Calculated properties

According to r²SCAN, ordered Sn0.5Ge0.5 in Cm (lattice fixed to that of AlGe) has a density of states within about 0.2 eV of the Fermi level of 0.416 states/eV per atom and a mean Fermi velocity of 11.48 10⁵ m/s.

At the r²SCAN level, C1 Mn3 Pd1 in Pm-3m (remark: not the ground state) shows a lowest optical phonon at the zone centre (negative if imaginary) of 133.8 cm⁻¹.

At the optB88-vdW level, Si5 Sn1 in C2/m shows a volume of 22.7 Å³/atom.

According to TM, CaMg3Te4 in Pm-3m has a volume of 27.3 Å³/atom.

According to BLYP, NaIrF6 in R-3 has a formation energy of -2.07 eV/atom.

At the LDA level, Rb4HCl3 in Cmmm (remark: doubtful) shows a hole mass (harmonic mean over directions) of 3.640 m_e.

At the PBEsol level, Cl4 Cs1 Pd1 Rb1 in Pmmm (remark: doubtful) shows a hole mass (harmonic mean over directions) of 4.153 m_e.

According to MACE-MPA-0 (machine-learned potential), Pt3 Ta1 in Pm-3m has a volume of 15.9 Å³/atom. In experiments on Pt3 Ta1 (Pmmn), the volume is 15.39 Å³/atom (diffraction).

At the PBEsol level, Al4 Ga3 Sr2 Zn1 in P-4m2 (lattice fixed to that of La2ZnGa3Al4) shows a resistivity at 300 K of 22.8 μΩ cm.

At the BLYP+SOC level, Cu1 In2 P1 Se2 in I-4m2 (remark: without LO-TO splitting) shows a highest zone-center phonon of 279 cm-1.

According to PBEsol, CuIr3 in Cmmm has a density of states within about 0.2 eV of the Fermi level of 1.519 states/eV per atom and a mean Fermi velocity of 3.196 10⁵ m/s.

At the PBEsol level, Ag5 Sr1 in F-43m shows a volume of 20.1 Å³/atom. In the lab, Ag5 Sr1 (P6/mmm) shows a volume of 21.47 Å³/atom (diffraction).